Calculated properties

rock-salt PbS, under 6 GPa; rSCAN (remark: without LO-TO splitting); maximum zone-center phonon frequency (no LO-TO splitting) 121 cm-1 [experiment: PbS (Fm-3m) at ambient pressure: highest zone-centre phonon = 65.04 cm⁻¹ (300 K, zone-centre TO phonon)]
Cd2 Mg1 S5 Sn2 in Imm2, no. 44, biaxially strained by +0.8% in the (010) plane; PBEsol; lattice parameter along the a axis 3.904 Å; unit cell dimension b 5.508 Å; cell parameter along the c axis 19.66 Å; crystallographic density D_x 5.082 g/cm^3; mean nearest-neighbor separation 2.712 Å; shortest center-to-vertex distance in the S coordination polyhedron 2.600 Å